Computed values

When SbTaSe4 [P-6m2, #187] ((0001) plane strained biaxially by -3%) is calculated with PBE+D3(BJ), the atomic volume is 22 Å3/atom.
We ran GW (G₀W₀@PBE) on Al4TeSeS2 [Pm] and found that its theoretical direct gap Eg,dir is 2.516 eV.
When BaHg2Si2Se7 [Pc] (+3% biaxial strain in the (001) plane, other dimensions held) is calculated with PET-MAD-S 1.6 (machine-learned potential), the strain-induced change in total energy is 6.322 meV per atom and the mean in-plane stress σ∥ (positive = tensile) is 1.011 GPa.
We ran GGA-PBE on sodium magnesium fluoride (NaMgF3) [Pm-3m, #221] and found that its theoretical direct gap Eg,dir is 6.381 eV.
When Ti [Im-3m, #229] is calculated with spline MEAM (force field), the atomic volume is 18 Å3/atom. When Ti (Im-3m) is measured, the volume is 17.68 Å³/atom (298 K, diffraction).
When Ga2AsP [P3m1] is calculated with GFN1-xTB (tight binding), the atomic volume is 23 Å3/atom.
When intermetallic AgIn [C2/m, #12] ((001) plane strained biaxially by +1.5%) is calculated with r²SCAN, the distance from In to its farthest first-shell neighbor is 3.148 Å and the strain along the (001) plane normal is -1.283 %.
When CaZnAsBr [R3m, #160] is calculated with GGA-PBEsol, the theoretical E_gap is 0.0 eV.